AgH2Li (R-3m, #166)
functional: DFT (LDA)
remark: doubtful: the gap is so narrow that the bands may be crossed or inverted
theoretical minimum direct energy gap: 0.046 eV

S4TeZn5 (I-4m2, #119)
functional: DFT-PBEsol
theoretical minimum direct energy gap: 1.143 eV

GeSi (P3m1, #156)
functional: HSE06@PBE
theoretical minimum direct energy gap: 1.172 eV

thortveitite-type Ge2In2O7 (C2/m, #12), uniaxial [001] strain of -1.2%
functional: DFT-PBEsol
theoretical minimum direct energy gap: 2.006 eV
experimental value: unstrained Ge2In2O7 (C2/m): band gap = 4.43 eV

GaInO3 (R-3c)
functional: DFT-PBEsol
theoretical minimum direct energy gap: 1.438 eV
experimental value: GaInO3 (β-Ga2O3 type, C2/m): band gap = 3.3 eV (approximate)

cotunnite-type H2Sr (Pnma, #62), under biaxial strain of -1.2% in the (001) plane
functional: HSE06@PBE
theoretical minimum direct energy gap: 4.998 eV

BeBrI (Ima2, #46)
functional: optB86b-vdW
theoretical minimum direct energy gap: 4.545 eV

Sc2NbSbO8 (Cm)
functional: PBE0
theoretical minimum direct energy gap: 6.074 eV

AlB3N4 (P-6m2), at 1.5 GPa
functional: PBE0
theoretical minimum direct energy gap: 4.148 eV

GeSi3 (Cm, #8), uniaxial [100] strain of -1.5%
functional: GFN1-xTB (tight binding)
theoretical minimum direct energy gap: 0.555 eV

AlNbO4 (P21/c, #14), external pressure of 9 GPa
functional: DFT-r2SCAN
theoretical minimum direct energy gap: 2.634 eV

PtS4Sn (P2/m, #10), (100) biaxial strain, ε∥ = +2%, ε⊥ = 0
functional: HSE06@PBE
theoretical minimum direct energy gap: 1.649 eV

C2O6Sn (C2, #5)
functional: vdW-DF-cx
theoretical minimum direct energy gap: 3.261 eV

Ga2AlN3 (P3m1), at 3 GPa
functional: DFT-PBE
theoretical minimum direct energy gap: 2.289 eV
experimental value: Ga2AlN3 (alloy, P63mc): band gap = 4.09 eV (film, photoluminescence peak)

SeSn (P63mc, #186)
functional: PBE0
theoretical minimum direct energy gap: 1.784 eV
experimental value: SeSn (orthorhombic (GeS-type, Pnma)): smallest direct gap = 1.07 eV (single crystal, 20 K, photoreflectance)

In2O3 (R-3, #148)
functional: HSEsol
theoretical minimum direct energy gap: 2.639 eV
experimental value: In2O3 (Ia-3): band gap = 2.6 eV

Ca4AsSbO (I4mm)
functional: DFT-PBEsol
theoretical minimum direct energy gap: 1.228 eV

GeHfSiTe8Ti, isolated sheet
functional: DFT-HSE06
theoretical minimum direct energy gap: 1.162 eV

willemite-II N4Si3
functional: PBE0@PBE
theoretical minimum direct energy gap: 6.438 eV
experimental value: N4Si3 (Fd-3m): band gap = 5.05 eV

SiO2 (I-4m2), +1.5% biaxial strain in the (100) plane, other dimensions held
functional: WC
theoretical minimum direct energy gap: 6.310 eV
experimental value: unstrained SiO2 (P42/mnm): optical gap = 8.75 eV (single crystal, 290 K, optical absorption threshold)

NbO5V (Pm, #6)
functional: GW (G0W0 from PBEsol)
theoretical minimum direct energy gap: 2.787 eV

BiAl3O6 (R3)
functional: HSE06@PBE
theoretical minimum direct energy gap: 4.064 eV

elpasolite Cl6Cs2LaLi
functional: PBE+D3
theoretical minimum direct energy gap: 4.587 eV

PbSnP2 (R3m)
functional: PBE0
theoretical minimum direct energy gap: 1.885 eV

rutile (O2Ti), uniaxial [001] strain of +3%
functional: revPBE
theoretical minimum direct energy gap: 1.806 eV
experimental value: unstrained O2Ti (rutile, P42/mnm): smallest direct gap = 3.2 eV

La2ScLuO6 (P3m1)
functional: DFT-r2SCAN
theoretical minimum direct energy gap: 4.097 eV

PbSnO3 (P4mm)
functional: HSEsol
theoretical minimum direct energy gap: 3.833 eV
experimental value: PbSnO3 (Fd-3m): band gap = 2.8 eV (powder, UV-vis diffuse reflectance)

Cd3Hg3S5Se (P3m1, #156), under biaxial strain of -3% in the (0001) plane
functional: DFT-HSE06
theoretical minimum direct energy gap: 0.880 eV

GeO4Si (F-43m, #216)
functional: DFT-HSE06
theoretical minimum direct energy gap: 6.239 eV

SSe3W2 (P2/m, #10), under biaxial strain of +1% in the (001) plane
functional: PBE+D3(BJ)
theoretical minimum direct energy gap: 1.202 eV

B1 ClCs
functional: DFT-PBE
theoretical minimum direct energy gap: 4.781 eV
experimental value: ClCs (Pm-3m): band gap = 8.3 eV

SSe3SnZr, isolated sheet
functional: DFT-HSE06
theoretical minimum direct energy gap: 1.269 eV